δ-MoN in P63mc
functional: PBEsol
average volume per atom: 9.8 Å³/atom
experimental value: volume = 10.01 Å³/atom (diffraction)

trigonal AlBNP in No. 156, external pressure of 5 GPa
functional: PET-OMAD-S+D3(BJ) (machine-learned potential)
remark: without LO-TO splitting
maximum zone-center phonon frequency (no LO-TO splitting): 874 1/cm

rhombohedral Ta$_{5}$Al$_{2}$C$_{3}$ in No. 166
functional: r²SCAN
average volume per atom: 13.7 Å³/atom

Y2CdSe4 in Fd-3m, at 1.5 GPa
functional: PET-MAD-S 1.6 (machine-learned potential)
average volume per atom: 28.1 Å³/atom

cubic Pb$_{2}$YNbO$_{6}$ in No. 225, lattice fixed to that of Ba$_{2}$YNbO$_{6}$
functional: LDA
lowest q = 0 optical phonon frequency ν$_{opt}$ (minus sign if imaginary): -194.8 1/cm

Al2SeS in R3m, +2.4% biaxial strain in the (0001) plane, other dimensions held
functional: PBE+D3(BJ)
theoretical VBM–CBM gap: 1.19 eV

orthorhombic CsAuCuCl$_{3}$ in No. 40
functional: PBE
average volume per atom: 32.0 Å³/atom

cubic Mg$_{3}$As$_{2}$ in No. 224, lattice fixed to that of Mg$_{3}$P$_{2}$
functional: PBE
remark: without LO-TO splitting
maximum zone-center phonon frequency (no LO-TO splitting): 385 1/cm

tetragonal Pr$_{4}$RuFe$_{3}$Si$_{4}$ in No. 115
functional: PBE
average volume per atom: 19.9 Å³/atom

hexagonal MnNBr in No. 187
functional: LDA
remark: not the ground state
magnetic moment: 1.25 μB/atom

orthorhombic ordered W$_{0.5}$Mo$_{0.5}$Co in No. 65, lattice fixed to that of TaMoCo$_{2}$
functional: PBEsol
density of states within about 0.2 eV of the Fermi energy: 0.707 states/eV per atom
average v$_{F}$: 4.228 10⁵ m/s
maximum spin magnetic moment on a single atom: 0.000 μB

zinc-blende InP in F-43m, +1.6% uniaxial strain along [001]
functional: PBE+D3(BJ)
theoretical VBM–CBM gap: 0.56 eV
experimental value: unstrained InP (cubic (-43m), F-43m): band gap = 1.35 eV

HgTe in F-43m, +1.6% uniaxial strain along [001]
functional: revPBE+D3(BJ)
lowest q = 0 optical phonon frequency ν$_{opt}$ (minus sign if imaginary): 113.9 1/cm

tetragonal Pb$_{4}$As in No. 139
functional: LDA
average volume per atom: 26.7 Å³/atom

rhombohedral N$_{2}$OI in No. 166
functional: LDA
formation enthalpy: 1.36 eV per atom

triclinic Hf$_{2}$TiNbO$_{8}$ in No. 1
functional: SevenNet-0 (machine-learned potential)
lowest q = 0 optical phonon frequency ν$_{opt}$ (minus sign if imaginary): 101.0 1/cm

monoclinic ordered Hf$_{0.5}$Zr$_{0.5}$O$_{2}$ in No. 11, ε$_{biax}$ = -1.2% in the (010) plane
functional: PBE
strain energy E$_{s}$: 2.949 meV atom⁻¹
mean biaxial stress (tension positive): -3.395 GPa

MoO2, sheet, +4% biaxial strain in its plane
functional: r²SCAN
conduction band minimum below the vacuum level: 6.38 eV

Pb2HfTiO6 in Pmm2
functional: PBE
remark: without LO-TO splitting
maximum zone-center phonon frequency (no LO-TO splitting): 702 1/cm

tetragonal MgLa$_{2}$O$_{4}$ in No. 139
functional: GW (G0W0@PBE)
theoretical smallest direct gap: 4.160 eV

monoclinic TiNbN$_{2}$ in No. 10
functional: r²SCAN
density of states within about 0.4 eV of the Fermi energy: 0.422 states/eV per atom

tetragonal BaSrIrO$_{4}$ in No. 107, biaxially strained by +2.4% in the (001) plane, cell otherwise fixed
functional: PBEsol
density of states within about 0.2 eV of the Fermi energy: 0.592 states/eV per atom
strain energy E$_{s}$: 17.05 meV atom⁻¹
mean biaxial stress (tension positive): 7.614 GPa

HfMoS$_{4}$, ultrathin sheet
functional: PBEsol
remark: doubtful
magnetic moment: 0.00 μB/atom

rhombohedral ordered Sn$_{0.5}$Ge$_{0.25}$Si$_{0.25}$ in No. 160, external pressure of 0.5 GPa
functional: PET-OMAD-S (machine-learned potential)
average volume per atom: 27.4 Å³/atom

cubic BaSrTiZrO$_{6}$ in No. 216, ε$_{biax}$ = -0.8% in the (001) plane
functional: CHGNet 0.3.0 (machine-learned potential)
average volume per atom: 13.7 Å³/atom

tetragonal ordered Mg$_{0.2}$Zn$_{0.8}$S in No. 119
functional: LDA
harmonic average of the effective mass of holes over crystal directions: 0.404 m₀
arithmetic mean of the Voigt and Reuss shear moduli: 32.12 GPa
Young's modulus (Voigt–Reuss–Hill average): 85.01 GPa
elastic tensor component C$_{11}$: 134.7 GPa
elastic tensor component C$_{12}$: 39.09 GPa

cubic CoNi$_{3}$Si$_{8}$ in No. 221, ε$_{biax}$ = -0.8% in the (110) plane
functional: SevenNet-0 (machine-learned potential)
strain energy E$_{s}$: 0.618 meV atom⁻¹
mean biaxial stress (tension positive): -0.972 GPa

cubic Sr$_{2}$InPO$_{6}$ in No. 225
functional: r²SCAN
effective mass of electrons: 0.28 m₀

cubic CaAu$_{5}$ in No. 216
functional: vdW-DF
density of states within about 0.2 eV of the Fermi energy: 0.311 states/eV per atom

trigonal Zr$_{2}$TiO$_{6}$ in No. 164
functional: LDA
formation enthalpy: -3.58 eV per atom

Ge2N2O in Cmc21, -1.5% uniaxial strain along [001], other dimensions held
functional: r²SCAN
harmonic average of the effective mass of holes over crystal directions: 1.598 m₀
strain energy E$_{s}$: 2.644 meV atom⁻¹
uniaxial stress (+ tensile, − compressive): -3.670 GPa

NiSi in Pmmn, -1.5% uniaxial strain along [100]
functional: r²SCAN
average volume per atom: 11.3 Å³/atom
experimental value: unstrained NiSi (Pnma): volume = 12.09 Å³/atom (diffraction)